- SnGe2Si9 (Cm, No. 8): GFN1-xTB (tight binding) longitudinal wave speed c_L in a polycrystal 6.639 km/s, speed of sound (shear waves, polycrystal) 3.658 km/s, elastic Debye temperature θ_D 427.0 K
- AlN (F-43m): SevenNet-l3i5 (machine-learned potential) longitudinal wave speed c_L in a polycrystal 10.55 km/s, speed of sound (shear waves, polycrystal) 5.934 km/s, elastic Debye temperature θ_D 893.1 K [measured: AlN (P63mc): longitudinal speed of sound = 11.27 km/s, Debye temperature = 966 K (single crystal, from elastic constants, average of measured single-crystal elastic constants); AlN (wurtzite, P63mc): transverse speed of sound = 6333 m/s]
- CdTe: GGA-PBEsol longitudinal wave speed c_L in a polycrystal 3.210 km/s, speed of sound (shear waves, polycrystal) 1.544 km/s, elastic Debye temperature θ_D 159.2 K [measured: longitudinal speed of sound = 3.4 km/s (zincblende, 300 K), transverse speed of sound = 1.7 km/s (zincblende, 300 K), Debye temperature = 158 K (sphalerite, best fit to thermal property data)]
- CuFe (P4/mmm, No. 123): GGA-PBEsol longitudinal wave speed c_L in a polycrystal 5.282 km/s, speed of sound (shear waves, polycrystal) 2.592 km/s, elastic Debye temperature θ_D 386.3 K
- Sn3SiGe3C (R3m, No. 160): PET-OMat-S (machine-learned potential) longitudinal wave speed c_L in a polycrystal 4.382 km/s, speed of sound (shear waves, polycrystal) 2.450 km/s, elastic Debye temperature θ_D 281.9 K
- GaAs: GGA-PBEsol longitudinal wave speed c_L in a polycrystal 4.896 km/s, speed of sound (shear waves, polycrystal) 2.849 km/s, elastic Debye temperature θ_D 332.5 K [measured: longitudinal speed of sound = 5.24 km/s, transverse speed of sound = 3.35 km/s (single crystal, 300 K, piezoelectrically active shear mode), Debye temperature = 360 K (300 K)]
- GaP: GGA-PBEsol longitudinal wave speed c_L in a polycrystal 6.126 km/s, speed of sound (shear waves, polycrystal) 3.573 km/s, elastic Debye temperature θ_D 434.1 K [measured: longitudinal speed of sound = 6.32 km/s (298 K), transverse speed of sound = 3.75 km/s, Debye temperature = 468 K (zincblende)]
- AlGaIn4AsP5 (Cm, No. 8): PET-OMAD-S (machine-learned potential) longitudinal wave speed c_L in a polycrystal 4.961 km/s, speed of sound (shear waves, polycrystal) 2.692 km/s, elastic Debye temperature θ_D 309.9 K
- ordered Sn0.25Ge0.125Si0.625 (Amm2, No. 38): GGA-PBEsol longitudinal wave speed c_L in a polycrystal 5.770 km/s, speed of sound (shear waves, polycrystal) 3.340 km/s, elastic Debye temperature θ_D 385.0 K
- ordered AlSb0.75As0.25 (P-43m, No. 215): GGA-PBEsol longitudinal wave speed c_L in a polycrystal 4.897 km/s, speed of sound (shear waves, polycrystal) 2.738 km/s, elastic Debye temperature θ_D 300.1 K
- NaLiS (F-43m): GGA-PBE longitudinal wave speed c_L in a polycrystal 5.431 km/s, speed of sound (shear waves, polycrystal) 2.729 km/s, elastic Debye temperature θ_D 335.9 K
- ordered Ge0.5Si3.5C (Cm, No. 8): PET-OMAD-S (machine-learned potential) longitudinal wave speed c_L in a polycrystal 8.172 km/s, speed of sound (shear waves, polycrystal) 4.694 km/s, elastic Debye temperature θ_D 619.5 K
- Al3GaIn2P6 (P31m, No. 157): PET-MAD-S 1.6 (machine-learned potential) longitudinal wave speed c_L in a polycrystal 6.048 km/s, speed of sound (shear waves, polycrystal) 3.397 km/s, elastic Debye temperature θ_D 401.1 K
- GaAlIn8P2As8 (Pm, No. 6): PET-OMat-S (machine-learned potential) longitudinal wave speed c_L in a polycrystal 4.250 km/s, speed of sound (shear waves, polycrystal) 2.386 km/s, elastic Debye temperature θ_D 261.0 K
- rock-salt SnTe (Fm-3m, No. 225): GGA-PBE longitudinal wave speed c_L in a polycrystal 3.533 km/s, speed of sound (shear waves, polycrystal) 2.108 km/s, elastic Debye temperature θ_D 216.8 K [measured: longitudinal speed of sound = 3005 m/s, transverse speed of sound = 1750 m/s (ultrasonic pulse echo), Debye temperature = 150 K (rock salt, 300 K)]
- Pt3PdSc4Sb4 (P-43m, No. 215): r²SCAN longitudinal wave speed c_L in a polycrystal 4.725 km/s, speed of sound (shear waves, polycrystal) 2.562 km/s, elastic Debye temperature θ_D 306.8 K
- HgZnCd2Mg2Te6 (C2, No. 5): LDA longitudinal wave speed c_L in a polycrystal 3.378 km/s, speed of sound (shear waves, polycrystal) 1.635 km/s, elastic Debye temperature θ_D 172.9 K
- SiSn (F-43m): PET-OMAD-S (machine-learned potential) longitudinal wave speed c_L in a polycrystal 4.617 km/s, speed of sound (shear waves, polycrystal) 2.583 km/s, elastic Debye temperature θ_D 285.6 K
- sphalerite (ZnS): Stillinger-Weber (force field) longitudinal wave speed c_L in a polycrystal 5.138 km/s, speed of sound (shear waves, polycrystal) 2.309 km/s, elastic Debye temperature θ_D 286.9 K [measured: longitudinal speed of sound = 5.51 km/s (β), transverse speed of sound = 2.56 km/s (sphalerite, mean value for mineral), Debye temperature = 315 K (zincblende)]
- Al2GaAs2Sb (Cm, No. 8): GGA-PBE longitudinal wave speed c_L in a polycrystal 4.993 km/s, speed of sound (shear waves, polycrystal) 2.885 km/s, elastic Debye temperature θ_D 323.0 K
- FePtNi (P3m1): GGA-PBEsol longitudinal wave speed c_L in a polycrystal 5.164 km/s, speed of sound (shear waves, polycrystal) 2.706 km/s, elastic Debye temperature θ_D 387.4 K
- Al2Ga3In5Sb10 (Pm, No. 6): PET-OMAD-S (machine-learned potential) longitudinal wave speed c_L in a polycrystal 3.715 km/s, speed of sound (shear waves, polycrystal) 2.056 km/s, elastic Debye temperature θ_D 215.7 K
- cubic RuBaO3: MACE-MPA-0 (machine-learned potential) longitudinal wave speed c_L in a polycrystal 5.814 km/s, speed of sound (shear waves, polycrystal) 2.932 km/s, elastic Debye temperature θ_D 411.9 K
- In3GaSb3P (Pm): GGA-PBEsol longitudinal wave speed c_L in a polycrystal 3.768 km/s, speed of sound (shear waves, polycrystal) 2.011 km/s, elastic Debye temperature θ_D 213.7 K